In3Ga3AsP2Sb3 in Pm
functional: PBEsol
formation enthalpy: -0.1 eV atom⁻¹

fcc Co
functional: revPBE
average DOS within approximately ±0.2 eV of the Fermi level: 1.122 states/eV per atom
mean Fermi velocity ⟨vF⟩: 3.845 10⁵ m/s
degree of spin polarisation around EF: -73.61 %
highest spin moment of any atom: 1.634 μ_B
lab value: Co (cubic close-packed (fcc), nanocrystalline, Fm-3m): ordered moment 1.8 μB (film, 21.6 nm, for Co, 300 K, SQUID magnetometry)

MgPbSeTe in R3m, (11-20) surface, 4.3 Å film
functional: r2SCAN
calculated smallest direct gap: 2.542 eV

anatase-type ZrO2 in I41/amd, N substituting for O, 1 in 20
functional: HSEsol
remark: doubtful
calculated largest spacing between adjacent energy levels near the Fermi level: 2.489 eV
lab value: undoped ZrO2 (phase not stated): band gap 5.7 eV (approximate)

W₂Mo (010) in Cmmm, 4.8 Å thick film
functional: MACE-MPA-0 (machine-learned potential)
surface energy γ: 3.7 J/m2

Ti4Si3Ge in Fmmm, Ni substituting for Ge, 1 in 4
functional: r2SCAN
average DOS within approximately ±0.4 eV of the Fermi level: 0.566 states/eV per atom

zinc-blende CdS (110) in F4̄3m, 10.3 Å thick film
functional: PBEsol
surface energy γ: 0.4 J/m2

FeOCl in Pmmn, sheet, 2 layers
functional: LDA
average DOS within approximately ±0.2 eV of the Fermi level: 1.060 states/eV per atom
degree of spin polarisation around EF: -46.59 %
highest spin moment of any atom: 3.078 μ_B